Calculations on AgNa4Cl5 (Immm) with revTPSS yield a calculated E_gap of 2.87 eV. Calculations on Ca₂BiTaO₆ (I4/m) with PBE yield a harmonic average of the effective mass of holes over crystal directions of 0.489 m_0. Calculations on CsCl-type CoFe with r2SCAN yield a DOS near EF (about ±0.2 eV) of 0.377 states/eV per atom, an average Fermi velocity of 6.254 10⁵ m/s, a near-EF spin polarization of -32.31 % and a max. atomic spin moment ms of 2.991 Bohr magnetons. Measurements on it find an ordered moment of 2.9 μB (for Fe, ordered alloy, neutron diffraction and magnetometer). Calculations on Ta₅NbN₆ (Cm) (+1% uniaxial strain along [100]) with PBEsol yield a longest Nb bond length in the first coordination shell of 2.174 Å and a mean strain normal to the load axis of -0.253 %. Calculations on BaLiTeF (P4/nmm) with SevenNet-l3i5 (machine-learned potential) yield a bulk modulus of 32 GPa. With PBEsol, we obtain for BaTe3 (P-421m) a V/N of 33.3 Å^3/atom. Calculations on K4ZnBiAs (R3m) with LDA yield a formation energy from the elements of -0.41 eV per atom. With PBEsol, we obtain for Zr₂CAl MAX phase (on the lattice of Zr2CSn) a DOS near EF (about ±0.2 eV) of 0.337 states/eV per atom. Calculations on Na₃CuI₄ (P4̄3m) with PW91 yield a formation energy from the elements of -1.21 eV per atom. Calculations on HfV₄C₃ (P6₃/mmc) (+1% uniaxial strain along [0001]) with PBEsol yield a DOS near EF (about ±0.4 eV) of 0.685 states/eV per atom, a ΔE vs. the undeformed cell of 1.096 meV/atom and a uniaxial stress (tension positive) of 3.201 GPa. With PET-MAD-S 1.6 (machine-learned potential), we obtain for La₂Ag₄MgCd (P4/mmm) (remark: without LO-TO splitting) a maximum zone-center phonon frequency (no LO-TO splitting) of 167 cm-1. With MACE-MPA-0 (machine-learned potential), we obtain for orthorhombic LaTaO₄ a V/N of 14.1 Å^3/atom. In experiments on it, the volume is 13.61 Å³/atom (diffraction).